Calculated properties

[PBE0@PBE] GeBi4Te7 (No. 164): calculated width of the largest electronic gap close to EF = 1.204 eV, calculated energy separation between the highest filled and lowest empty states = 1.204 eV; vs experiment: band gap = 0.22 eV (0 K, intrinsic conductivity against temperature)
[PBE] Hf2GeSi3 (No. 5): near-Fermi-level density of states (DOS, window half-width ≈ 0.2 eV) = 0.305 states/eV per atom